First-principles data

SrO2 [Immm], +2% uniaxial strain along [100] by DD-r2SCANH → calculated Eg (direct) 6.202 eV
Ga2Al2BP5 [R3m], +1.5% biaxial strain in the (10-10) plane, other dimensions held by HSE → calculated Eg (direct) 1.538 eV
AlKSbH [R3m, No. 160], under biaxial strain of +1% in the (0001) plane by M06-2X → calculated Eg (direct) 4.424 eV
Ca4SSe3 [P4/mmm, No. 123] by GGA-PBEsol → calculated Eg (direct) 1.902 eV
1T-platinum disulphide by LDA → calculated Eg (direct) 0.781 eV
In4GaP2As3 [Imm2, No. 44], under biaxial strain of +2% in the (001) plane by HSE → calculated Eg (direct) 0.672 eV, energy relative to the unstrained structure 5.923 meV/atom, mean in-plane stress σ∥ (positive = tensile) 1.775 GPa
AlAuTi [F-43m, No. 216] by HSE → calculated Eg (direct) 1.274 eV
bromellite (beryllium monoxide), uniaxially strained by +3.6% along [1-100] by LDA → calculated Eg (direct) 7.262 eV; vs experimental value: unstrained BeO (P63mc): band gap 10.6 eV
FrAg3S2 [P-3m1] by SCAN+rVV10 → calculated Eg (direct) 2.528 eV
ZnKSb [P-6m2, No. 187] by QSGW → calculated Eg (direct) 1.730 eV
MgCa2Te3 [Cc, No. 9] by HSE → calculated Eg (direct) 3.604 eV
zinc telluride (ZnTe) [I4/m, No. 87] by r2SCAN+D3(BJ)-ATM → calculated Eg (direct) 1.707 eV; vs experimental value: ZnTe (sphalerite, F-43m): band gap 2.25 eV (at Γ)
InTl2CsCl6 [R3, No. 146] by HSE → calculated Eg (direct) 4.822 eV
calcium trisulfide (CaS3) [Aea2, No. 41], under biaxial strain of -2.25% in the (001) plane by LDA → calculated Eg (direct) 0.617 eV
Sc4Te3SeS3 [C2, No. 5] by DD-r2SCANH → calculated Eg (direct) 1.772 eV
Ba2GeSe4 [Ama2, No. 40] by OFR2 → calculated Eg (direct) 2.132 eV
Ga2SiS [I-42d, No. 122], uniaxially strained by +1% along [100] by DD-RSH-CAM → calculated Eg (direct) 2.201 eV
Mg3ZnO4 [C2/m] by LAK → calculated Eg (direct) 4.800 eV
CdZn3Se4 [P-43m] by LDA → calculated Eg (direct) 0.776 eV; vs experimental value: CdZn3Se4 (alloy, F-43m): band gap 2.46 eV (film, 15 K, photoluminescence)
Pb2SeTe [P4/nmm], +0.8% biaxial strain in the (001) plane by HISS → calculated Eg (direct) 0.942 eV, energy relative to the unstrained structure 1.580 meV/atom, mean in-plane stress σ∥ (positive = tensile) 0.987 GPa; vs experimental value: unstrained PbSe0.5Te0.5 (alloy, Fm-3m): band gap 0.3 eV (300 K, optical gap)
Cd2SSe [R3m, No. 160], under biaxial strain of -3% in the (0001) plane by HSE → calculated Eg (direct) 1.554 eV
Zn4HgS5 [I-4m2, No. 119] by HSE → calculated Eg (direct) 2.322 eV, directionally averaged hole effective mass (harmonic mean) 0.434 m₀, modulus of rigidity (Hill average) 30.10 GPa, modulus of elasticity (Hill average) 79.19 GPa, elastic constant C11 119.1 GPa, elastic constant C12 34.88 GPa
YCuS2 [P3m1], on the lattice of YCuSe2 by M11 → calculated Eg (direct) 7.960 eV
In2GaN3 [P-3m1], -1% biaxial strain in the (0001) plane by HSE06@PBE → calculated Eg (direct) 1.669 eV
IrNaRb2Cl6 [I4/m, No. 87] by LDA → calculated Eg (direct) 1.551 eV
Al3GaN4 [R3m, No. 160] by GGA-PBEsol → calculated Eg (direct) 3.056 eV; vs experimental value: Al0.75Ga0.25N (alloy, wurtzite, P63mc): band gap 5.25 eV (film, 300 K, deep-UV photoluminescence)
vacancy-ordered double perovskite rubidium hexachlorostannate(IV), uniaxially strained by +2% along [001] by RS-DDH → calculated Eg (direct) 5.460 eV; vs experimental value: unstrained Rb2SnCl6 (Fm-3m): optical gap 4.42 eV (powder, diffuse reflectance)
Mg2NH [R-3m] by HSE → calculated Eg (direct) 2.984 eV
fluorite-type silicon(IV) oxide by HSE → calculated Eg (direct) 3.589 eV; vs experimental value: SiO2 (P42/mnm): optical gap 8.75 eV (single crystal, 290 K, optical absorption threshold)
Al2Ga2N3P [Cmm2, No. 35] by TPSSh → calculated Eg (direct) 0.710 eV
AlIn7P8 [F-43m, No. 216] by TASK → calculated Eg (direct) 2.083 eV
Zn5CdS4Se2 [P3m1, No. 156] by PBEsol+D3(BJ) → calculated Eg (direct) 1.427 eV